Calculated properties

Hf2PtPd (P4/mmm, #123)
functional: optB88-vdW
calculated band gap: 0.00 eV

V3Mo3Al2C4 (P-3m1, #164), at the lattice parameters of Ta3Mo3Al2C4
functional: HSE06
calculated band gap: 0.00 eV

IrPt2Al2 (P-3m1, #164), pressure: 20 GPa
functional: HSE06
calculated band gap: 0.00 eV

Ti3Ta3C2N4 (P3m1, #156), at the lattice parameters of Ti3V3C2N4
functional: PBEsol
calculated band gap: 0.00 eV

In3AlP4 (Pmm2, #25)
functional: HSE06
calculated band gap: 1.91 eV
lab value: In3AlP4 (alloy, P63mc): band gap 2.05 eV (nanostructure, 300 K, cathodoluminescence)

C15 TaV2, biaxial ε∥ = -0.8%, (111) plane
functional: HSE06
calculated band gap: 0.00 eV
lab value: unstrained TaV2 (C-15, Fd-3m): band gap 0 eV (a metal, no gap)

BaSrMgB2S6 (Cm, #8), biaxial ε∥ = -1%, (100) plane
functional: r2SCANh
calculated band gap: 2.60 eV

3R-TaS2 (R3m), +2% biaxial strain in the (0001) plane
functional: HSE06+D3(BJ)
calculated band gap: 0.00 eV

Zr3Se2Te4 (P-3m1, #164)
functional: optB88-vdW
calculated band gap: 0.00 eV

Au2AgIn2Sn (P-4m2, #115), biaxial ε∥ = -1.5%, (001) plane
functional: HSE12s
calculated band gap: 0.00 eV

2H-MoTe2 (P63/mmc, #194), biaxial ε∥ = -1%, (0001) plane
functional: HSE06
calculated band gap: 1.21 eV
lab value: unstrained MoTe2 (2H, P63/mmc): band gap 1.0 eV (indirect, bulk)

Ag2Li2SrP2 (R-3m), on the lattice of Na2Li2SrP2
functional: PBEsol+D3(BJ)
calculated band gap: 0.00 eV